First-principles data

Sc2SeTe2, sheet, +1.2% uniaxial strain in its plane, at right angles to a shortest lattice vector / PBEsol (remark: doubtful) / ionization potential: 5.32 eV
LiGaO2 (space group P4/mmm) / PBE / density: 5.223 g/cm³ / mean distance to the nearest neighbour: 1.922 Å / lattice constant a: 2.998 Å / lattice constant c: 3.845 Å / shortest distance from Ga to another atom: 1.922 Å [observed: LiGaO2 (orthorhombic, point group mm2, Pna21): density 4.187 g/cm³ (single crystal)]
Pt3Zn3Sn2 (space group Pmm2) / PBEsol / volume: 16.3 Å³ per atom
ilmenite-type LiNbO3 (space group R-3) / HSE06@PBE / calculated band gap: 5.86 eV [observed: LiNbO3 (trigonal, R3c): band gap 4.0 eV]
B32 NaIn / PBE / volume: 26.0 Å³ per atom [observed: volume 24.63 Å³/atom (diffraction)]
SiO2 (space group Pna21), ε_biax = +1.5% in the (001) plane / HSE06@PBE / calculated band gap: 7.33 eV [observed: unstrained SiO2 (quartz, P3121): band gap 9.0 eV (approximate)]
wurtzite CdSe (space group P63mc) / PBEsol / shear modulus (Hill average): 14.80 GPa / Young's modulus (Hill average): 40.57 GPa / elastic constant C11: 72.96 GPa / elastic constant C12: 44.53 GPa / elastic constant C13: 38.05 GPa [observed: shear modulus 15.3 GPa, Young's modulus 42 GPa, C11 74.6 GPa, C12 46.1 GPa, C13 39.26 GPa (wurtzite, single crystal, 298 K, adiabatic)]
ordered In0.5Ga0.5Te, 2D sheet / HSE06 / calculated band gap: 2.14 eV